Within r2SCANh, Cd7GaP16 (space group P1) is found to have a mean atomic volume of 23 Å^3/atom.
Sc<sub>2</sub>TaNb<sub>20</sub>S<sub>40</sub> (space group P-1) was studied in DFT (LDA), where its net magnetic moment μ equals 0.0 μB/atom.
Within DFT-HSE06, monoclinic GaAlO3 (space group C2/m) is found to have a calculated band-gap energy of 5.3 eV. When GaAlO3 (alloy, R-3c) is measured, the band gap is 6.45 eV (film, XPS energy-loss onset).
Within DFT-r2SCAN, VBO4 (space group P21) is found to have a ρ<sub>calc</sub> of 2.49 g cm⁻³ and a cohesion energy of 6.19 eV atom⁻¹.